Computed values

CuORb in I4/mmm, No. 139
functional: HSE06
calculated least direct gap: 2.78 eV

MgNa2O12P2SZr in Cc, No. 9
functional: HSE06
calculated least direct gap: 5.76 eV

stannite-type CuGaSe4Zn2
functional: HSE06
calculated least direct gap: 1.85 eV

MoTe2 in R3m, No. 160
functional: HSE06+D3
calculated least direct gap: 1.66 eV
calculated band gap with spin-orbit coupling: 0.88 eV
density: 8.43 g/cm³
energy above competing phases: 8 meV/atom
experiment: MoTe2 (P63/mmc): smallest direct gap = 1.06 eV (spectroscopic ellipsometry), band gap = 1.0 eV (single crystal, resistivity versus temperature), density = 7.7 g/cm³

Ba4Nb2O9 in P321, No. 150
functional: HSE06
calculated least direct gap: 5.25 eV

C6H2F4 in P2_1/c, No. 14
functional: HSE06
calculated least direct gap: 5.64 eV

monoclinic Cu2S3Si
functional: HSE06
calculated least direct gap: 2.48 eV
experiment: band gap = 2.56 eV (powder)

O3TeZn in Pbca, No. 61
functional: HSE06
calculated least direct gap: 4.91 eV